DFT results

r2SCAN meta-GGA gives NiRu5Ge3Si3 in Imm2 a unit-cell edge length a of 4.187 Å, a b-axis length of 12.57 Å, a c of 5.883 Å, a mass per unit volume of 9.292 g cm⁻³, an average nearest-neighbor distance of 2.534 Å and a minimum distance from Si to its nearest neighbors of 2.545 Å.

DFT (PBE) predicts that MnDy4Se7 in Cm has an E_form of -1.88 eV atom⁻¹.

DFT (PBE) predicts that SiGeO4 in P21 (+3% biaxial strain in the (001) plane, other dimensions held) (remark: doubtful) has a directionally averaged hole effective mass (harmonic mean) of 2.877 m_0.

DFT-LDA gives Ge3Br2I4 in P-3m1 a minimum optical phonon frequency ω_min at the Γ point (imaginary modes negative) of 14.79 cm^-1.

MACE-MPA-0 (machine-learned potential) gives Mn2CoNi2 in I4mm a minimum optical phonon frequency ω_min at the Γ point (imaginary modes negative) of 99.34 cm^-1.

PET-OMat-S (machine-learned potential) gives WV3O8 in Pmmm (remark: doubtful: it relaxed to a cell whose proportions differ from the given one's by over 8%) a B_0 of 201 GPa.

Measurements on Si0.5Ge0.5 (diamond-type random alloy, Fd-3m) find a highest zone-centre phonon of 490 cm⁻¹ (film, 300 K, Raman scattering). GFN1-xTB (tight binding) predicts that SiGe in P-3m1 (remark: without LO-TO splitting) has a highest phonon wavenumber at q = 0 (without LO–TO splitting) of 429 cm^-1.

mBJ predicts that In8Te2Se3S3 in Cm has an electron effective mass of 0.19 m_0.

MS2 gives NbVTa2O10 in Amm2 (remark: doubtful) a directionally averaged hole effective mass (harmonic mean) of 4.103 m_0.

r2SCAN meta-GGA predicts that AlBN2 in R3m (remark: without LO-TO splitting) has a highest phonon wavenumber at q = 0 (without LO–TO splitting) of 1025 cm^-1.

DFT (PBEsol) gives Mg5S3Se2 in I-4m2 an E_form of -1.33 eV atom⁻¹.

DFT (PBEsol) predicts that PtMo in Pm-3m has a V/N of 15.5 Å³/atom.

rSCAN predicts that NiSi2 in Fm-3m has a mean density of states in a window of roughly ±0.2 eV centred on E_F of 0.272 states/eV per atom and an average v_F of 6.678 10⁵ m/s.

Experiment gives unstrained LiOH (P4/nmm) a refractive index of 1.464. PBE+D3(BJ) predicts that LiOH in P4/nmm (-0.8% axial strain in the [110] direction) has a minimum optical phonon frequency ω_min at the Γ point (imaginary modes negative) of 287.7 cm^-1, an orientationally averaged electronic relative permittivity ε_r,∞ of 2.373 and a polarization-averaged long-wavelength refractive index of 1.541.

PBE0@PBE gives AlY2BN4 in Cm (at 2.5 gigapascals) a computed electronic band gap of 3.65 eV.

DFT-LDA predicts that Al3TiO6 in R3 (+1.5% equibiaxial strain in (0001)) has a magnetic moment of 0.10 μB per atom.